Computed values

* TaPtSe4 [C2/m], at 4 GPa: PBE+D3(BJ) a 12.60 Å, b-axis length 3.563 Å, cell length c 6.121 Å, ρ 9.547 g/cm^3, average nearest-neighbour interatomic distance 2.543 Å, shortest Ta–neighbor distance in the first coordination shell 2.559 Å
* Al₂PAs [P4̄m2]: DFT (LDA) (remark: without LO-TO splitting) maximum zone-center phonon frequency (no LO-TO splitting) 419 cm⁻¹
* CsAuF₂ [R3̄m]: DFT-PBE computed energy band gap 0.41 eV
* InGaBi₂ [P4/mmm]: DFT-PBE density of electronic states g(E) within roughly 0.2 eV on either side of the Fermi level 0.553 states/eV per atom, mean Fermi velocity ⟨vF⟩ 9.375 10⁵ m/s
* Pb2SSe, sheet, +2% biaxial strain in its plane: DFT-PBE average electron effective mass 0.19 m0
* barium aluminum tantalate [P4/mmm]: MACE-MPA-0 (machine-learned potential) cell volume per atom 13.4 Å3/atom
* GaAlB2N4 [P3m1]: BLYP computed energy band gap 0.26 eV
* rhombohedral BiAlO3 [R3c], +2.4% uniaxial strain along [0001], other dimensions held: DFT-PBEsol E_strained − E_unstrained 4.098 meV per atom, uniaxial tensile stress (negative in compression) 5.232 GPa
* Ag₃AsSe₃ [R3c]: DFT-PBEsol mh* (harmonic average over directions) 0.345 m0
* anhydrous magnesium chloride [P4₂/mnm]: DFT (r2SCAN) mh* (harmonic average over directions) 1.483 m0
* Ag₂In₃ [P3̄m1]: PBE+D3(BJ) lowest zone-centre optic mode frequency (negative when imaginary) 49.96 cm⁻¹
* Mo4S3Se4Te [Pm], +1% uniaxial strain along [010]: PBE+D3(BJ) a 5.615 Å, b-axis length 3.287 Å, cell length c 12.60 Å, ρ 6.592 g/cm^3, average nearest-neighbour interatomic distance 2.469 Å, shortest Se–neighbor distance in the first coordination shell 2.522 Å
* PdCd [P-6m2]: revPBE density of electronic states g(E) within roughly 0.2 eV on either side of the Fermi level 0.393 states/eV per atom, mean Fermi velocity ⟨vF⟩ 8.129 10⁵ m/s, Hill-averaged shear modulus GH 23.78 GPa, VRH Young's modulus 65.53 GPa, single-crystal elastic constant C11 96.33 GPa, single-crystal elastic constant C12 73.86 GPa
* barium nitridoborate [P2₁2₁2₁], +2.4% biaxial strain in the (001) plane: DFT-PBEsol cell volume per atom 19.2 Å3/atom; vs expt.: unstrained Ba3B2N4 (P212121): volume 19.25 Å³/atom (diffraction)
* NaMgSb [P4/nmm], on the lattice of NaMgBi: DFT-PBEsol B0 23 GPa
* CsKHfF6 [P3m1]: WC lowest zone-centre optic mode frequency (negative when imaginary) -30.87 cm⁻¹
* ScInO3 [C2/m]: DFT-PBE average electron effective mass 0.41 m0
* Nb2Mo2Se5Te3 [Pm]: r2SCAN+rVV10 cell volume per atom 23.5 Å3/atom
* Al₆Sb₅Bi [P4̄m2]: DFT-PBE average electron effective mass 0.06 m0
* L12 Ni₃Ge, at 8 GPa: SCAN (remark: doubtful) density of electronic states g(E) within roughly 0.2 eV on either side of the Fermi level 0.477 states/eV per atom
* Sc₃Si₂N₃O₄ [I4̄m2]: hybrid DFT (HSE06) computed energy band gap 2.67 eV
* Ba2ZnMoO6 [Fm-3m]: DFT-PBE computed direct gap Eg,dir 2.346 eV
* ScLuAl2O6 [P-3m1]: MACE-MPA-0 (machine-learned potential) cell volume per atom 11.0 Å3/atom
* In₂CS [R3m]: DFT-PBEsol ΔEf 0.25 eV/atom
* CuBiF₄ [R3̄m], at 10 GPa: HSE03 computed direct gap Eg,dir 2.441 eV
* MgTiH₃ [Cmcm]: DFT-PBEsol cell volume per atom 8.8 Å3/atom
* CuPt-ordered InGaAs2 [R3m]: DFT (r2SCAN) Hill-averaged shear modulus GH 35.56 GPa, VRH Young's modulus 89.73 GPa, total-energy difference E − E_P3m1 -10.41 meV per atom, νH 0.262, hardness (Vickers, empirical estimate) 5.369 GPa, aggregate compressional wave velocity VP 4.509 km/s
* hafnium titanate [P2₁], +1% uniaxial strain along [100], other dimensions held: DFT-PBEsol computed energy band gap 2.48 eV; vs expt.: HfTiO4 (orthorhombic, Pbcn): optical gap 3.42 eV (nanostructure, nanocrystalline sputtered film, allowed indirect transition, optical transmission)
* HgZnSe₂ [P4̄m2]: hybrid DFT (HSE06) computed direct gap Eg,dir 0.924 eV
* copper iron tin sulphide [I4̄2m]: DFT-PBEsol density of electronic states g(E) within roughly 0.2 eV on either side of the Fermi level 0.384 states/eV per atom, spin polarisation of the electronic states near the Fermi level -63.83 %, largest single-site spin moment (m_max) 3.013 μB
* Ta3NbO10 [Amm2], -1.6% biaxial strain in the (001) plane: DFT-PBEsol cell volume per atom 16.9 Å3/atom
* KPdF3 [Pm-3m]: SevenNet-0 (machine-learned potential) B0 63 GPa